| Formula | Symmetry | Case | Theory | Remark | Highest Γ-point phonon frequency [cm-1] | observed |
|---|---|---|---|---|---|---|
| VOsPt2 | P4/mmm | - | r2SCAN meta-GGA | without LO-TO splitting | 208 | - |
| SrPbCu2Sb2 | P-3m1 | - | r2SCAN meta-GGA | without LO-TO splitting | 183 | - |
| H | Pa-3 | at 3 GPa | r²SCAN+D3(BJ) | without LO-TO splitting | 4428 | H2 (P63/mmc) at ambient pressure: highest zone-centre phonon 4150 cm⁻¹ (coherent Raman spectroscopy of the Q1(0) vibron) |
| monoclinic PdPtAuCu2 | #8 | 5 GPa | DFT (PBEsol) | without LO-TO splitting | 225 | - |
| cubic NiCuTe | #216 | - | PET-OMat-S (machine-learned potential) | without LO-TO splitting | 207 | - |
| cubic NbPtAg4 | #216 | - | r2SCAN meta-GGA | without LO-TO splitting | 328 | - |
| orthorhombic SrPbTi2O6 | #25 | - | r2SCAN meta-GGA | without LO-TO splitting | 723 | - |
| trigonal LiZnSBr | #156 | keeping the LiCdSBr lattice | DFT (PBEsol) | without LO-TO splitting | 308 | - |